Simulation summary

r2SCAN run on Y2MoO3(SeO3)3 (P-1, #2) finished: volume = 13.2 Å³ per atom; vs expt.: volume = 13.04 Å³/atom (298 K, diffraction)
r2SCAN run on Ta2VN3 (P-62m, #189) finished: largest atomic moment = 0.51 μB, magnetisation = 0.00 T, size of the spin polarisation at Fermi level = 0.0 %, lead of parallel spins over the best other order = -15.8 meV per magnetic atom
HSE06 run on TlNbOF4 (Ama2, #40) finished: calculated least direct gap = 4.30 eV, calculated band gap with spin-orbit coupling = 4.10 eV
r²SCAN+rVV10 run on RbCuO (I4/mmm, #139) finished: density = 4.30 g/cm³, energy above competing phases = -55 meV/atom, cohesive energy = 3.68 eV/atom
HSE06 run on SnTa2O6 (P-31m) finished: calculated band gap = 3.08 eV
r²SCAN+rVV10 run on CsGeIBr2 (Cmcm, #63) finished: magnetic moment = 0.00 μB per atom
PBEsol run on SrPbLaF7 (Cm, #8) finished: volume = 14.8 Å³ per atom
r2SCAN run on monoclinic zirconia finished: volume = 11.8 Å³ per atom; vs expt.: volume = 11.72 Å³/atom (diffraction)
r²SCAN+rVV10 run on Zr3TlN (Pm-3m, #221) finished: volume = 18.2 Å³ per atom
r²SCAN+rVV10 run on barium cyanate (R-3c, #167) finished: magnetic moment = 0.00 μB per atom
r2SCAN run on LaAcO2Te (I4mm, #107) finished: electronic permittivity by r2SCAN = 5.88
r²SCAN+rVV10 run on beta-cadmium orthotellurate finished: formation energy = -1.37 eV per atom
r2SCAN run on Li3Al5 (Cmmm) finished: magnetic moment = 0.00 μB per atom
r2SCAN run on CaGaSn (P-6m2, #187) finished: formation energy = -0.56 eV per atom
r2SCAN run on NaCdF3 (Pnma, #62) finished: density = 4.60 g/cm³, energy above competing phases = 29 meV/atom, cohesive energy = 3.61 eV/atom
r²SCAN+rVV10 run on NbBr2Cl3 (C2/m) finished: formation energy = -1.35 eV per atom
HSE06 run on CuTe2I (P21/c, #14) finished: calculated band gap = 1.46 eV; vs expt.: optical gap = 1.2 eV (single crystal, 298 K, spectral reflectance)
r²SCAN, for one domain at 0 K run on Na2Sb(AsF6)F6 (P312, #149) finished: size of the longitudinal piezoelectric coefficient d along c = 0.0 pC/N
r²SCAN+rVV10 run on Ca4Hf5N8 (P-3m1, #164) finished: volume = 13.6 Å³ per atom
HSE06 run on cesium germanium iodide (R3m, #160) finished: calculated least direct gap = 1.09 eV, calculated band gap with spin-orbit coupling = 0.98 eV; vs expt.: band gap = 1.53 eV, band gap = 1.63 eV
r²SCAN+rVV10 run on zinc chloride (P3121, #152) finished: static dielectric constant = 5.6
HSE06 run on RbNaS (P4/nmm) finished: calculated least direct gap = 3.54 eV
r2SCAN run on LiSrMoN3 (Pna21) finished: density = 4.04 g/cm³, energy above competing phases = -27 meV/atom, cohesive energy = 4.82 eV/atom
r²SCAN+rVV10 run on NaAu3S2 (Cccm, #66) finished: density = 7.60 g/cm³, cohesive energy = 3.46 eV/atom